DFT results

With a learned potential, on a structure that the potential relaxed and DFT didn't, we obtain for La4Ti3O12 in P21/c a V_MLIP (MLIP-relaxed geometry, not DFT-relaxed) of 12.95 Å3/atom, an E_f (MLIP energy and geometry, not DFT-relaxed) of -3.623 eV/atom and a MLIP energy above competing phases (MLIP-relaxed structure, no DFT relaxation) of 52 meV per atom. Experimentally, La4Ti3O12 (R-3) has a volume of 12.33 Å³/atom (diffraction).